| compound | symmetry | system | method | theoretical band gap [eV] | experiment |
|---|---|---|---|---|---|
| rock-salt lanthanum monosulphide | Fm-3m | -1% (001) biaxial strain | DFT-PBEsol | 0.0 | unstrained LaS (Fm-3m): band gap 0 eV (a metal, no gap) |
| Ge2BiSbTeSe4 | Cm | -1.2% (100) biaxial strain | HSE06@PBE | 0.3 | - |
| L10 PtZn | - | -0.5% (001) biaxial strain | DFT-PBE | 0.0 | - |
| In2Ga2AlAs5 | Cm | +1% uniaxial strain along [001] | DFT-r2SCAN | 0.6 | - |
| 24R-zinc monosulfide | R3m | +2% axial strain along [0001] at fixed cross-section | DFT-PBEsol | 2.0 | unstrained ZnS (phase not stated): band gap 3.68 eV (300 K, direct) |
| PdSeS | Pca21 | +3% axial strain along [010] at fixed cross-section | rev-vdW-DF2 | 0.0 | unstrained PdSeS (alloy, Pbca): band gap 0.65 eV |
| Mg3CdO4 | Cm | - | DFT (LDA) | 1.4 | - |
| YIn2GaO6 | R3 | - | HSE06@PBE | 3.4 | - |